Computed values

compound & space group & system & functional & remark & result & experiment \\
\hline
As2 Ge2 Se4 Te1 & P$\bar{3}$m1 & - & HSE06+D3 & - & formation energy -0.10 eV per atom & - \\
MgScCrS4 & Imma & - & Boltzmann equation in r2SCAN & without scattering by spins & ratio of the best direction's lattice thermal conductivity to the worst's at 300 K by the Boltzmann equation in r2SCAN 1.07; lattice thermal conductivity in its worst direction at 300 K by the Boltzmann equation in r2SCAN 13.09 W/(m K); mean lattice thermal conductivity in r2SCAN at 300 K 13.4 W/(m K) & - \\
Hf1 O4 Sn2 & P4$_{2}$/mbc & temperature: 900, bands: hse06, carriers: holes, doping: 19 & strained cells' levels (r2SCAN, without spin-orbit coupling) & - & holes' deformation potential 2.0 eV & - \\
Al2 Ga1 Ni2 & I4mm & - & phonons alone in r2SCAN, at 300 K & - & mean free path of electrons at 300 K in r2SCAN, with any correction for spin-orbit coupling 10.9 nm; phonon-limited resistivity at 300 K 12.95 μΩ cm & - \\
Fe3 Mg2 N8 Si3 & P$\bar{4}$ & - & DFT (r2SCAN) & the magnetic order is undecided & largest atomic moment 3.31 μB; magnetisation 0.27 T; size of the spin polarisation at Fermi level 100 %; lead of parallel spins over the best other order -309 meV per magnetic atom & - \\
Ba3 O9 Y4 & R3 & - & DFT-PBEsol & - & calculated band gap 3.72 eV & band gap 5.59 eV (powder, diffuse reflectance) \\
Hf1 S3 Sn1 & P2$_{1}$/c & - & HSE06, on the structure from r2SCAN+rVV10, of the electrons alone, at long wavelengths & - & birefringence in HSE06 0.168; refractive index in HSE06 2.962 & - \\
GaSbO4 & Cmmm & temperature: 300 & hybrid DFT (HSE06) & - & lattice thermal conductivity along c at 300 K by the Boltzmann equation in HSE06 44.80 W/(m K) & - \\
S11 Sn3 W4 & P$\bar{3}$ & - & r2SCAN+rVV10 & - & bulk modulus 36 GPa & - \\
NbVO4 & I41md & - & DFT (r2SCAN) & without LO-TO splitting & highest zone-center phonon 799 cm⁻¹ & - \\
Al1 Mn1 Si1 & F222 & - & r2SCAN+rVV10 & - & density 4.98 g/cm³; cohesive energy 4.26 eV/atom & - \\
Na4 Ni1 O4 Pt1 & Pmmm & - & hybrid DFT (HSE06) & - & calculated band gap 2.88 eV & - \\
Gd2YH3O3 & Imm2 & temperature: 300 & Boltzmann equation in r2SCAN & without scattering by spins & mean lattice thermal conductivity at 300 K by the Boltzmann equation in r2SCAN 20.79 W/(m K); lattice thermal conductivity in r2SCAN at 300 K in the worst direction 18.3 W/(m K); ratio of the best direction's lattice thermal conductivity to the worst's at 300 K by the Boltzmann equation in r2SCAN 1.21 & - \\
Ca2 Ir1 Sr3 Zr1 & P4/nmm & wavelength: 633, thickness: 10 & DFT-PBEsol & - & least plasma energy over polarisations 1.33 eV; ratio of the second-greatest to the greatest of the three principal plasma energies 1; reflectance at 633 nm 59 %; plasmonic quality −ε1/ε2 at 633 nm 0.73; lightness L* 78; redness a* 0.00 & - \\
Ge1 Sn1 Te5 Zn3 & R3m & - & r2SCAN with independent particles and HSE06's gap, where absorption reaches 1 per μm & by direct transitions alone, 0.15 eV above the indirect gap & photon energy at which absorption reaches 1 per μm 1.46 eV & - \\
Zn4P6N12S & I-43m & - & DFT (r2SCAN) & - & magnetic moment 0.00 μB per atom & - \\
Cd3 Mg1 Sb4 & Pc & temperature: 600, bands: hse06, carriers: holes, doping: 19 & strained cells' levels (r2SCAN, without spin-orbit coupling) & - & holes' deformation potential 1.3 eV & - \\
Ga1 K1 Sb4 & Pnma & temperature: 600, bands: hse06, carriers: holes, doping: 19 & phonons at Γ and the response to a field (r2SCAN+rVV10) & - & static permittivity, as AMSET was given it 13.7; polar phonon's effective energy 16 meV & - \\
Ca3 In2 La3 & R$\bar{3}$m & - & DFT (r2SCAN) & - & density 4.81 g/cm³; energy above competing phases 107 meV/atom; cohesive energy 3.17 eV/atom; states at Fermi level 0.58 per eV per atom & - \\
B14 Ir2 W5 & Cmcm & - & DFT (r2SCAN) & - & shear modulus 256 GPa; Young's modulus 606 GPa & - \\
Mo1 N1 S1 & R$\bar{3}$m & - & DFT (r2SCAN) & - & electronic permittivity by r2SCAN 13.23 & - \\
As1 Bi1 S1 Te2 & R3m & - & rev-vdW-DF2 & - & formation energy -0.14 eV per atom & - \\
Bi4 S3 Se3 & Pmc2$_{1}$ & - & r2SCAN+rVV10 & - & calculated band gap 1.37 eV & - \\
I8 Li7 & Cm & - & r2SCAN, of the electrons alone, at long wavelengths & - & birefringence 0.137; refractive index 1.952 & - \\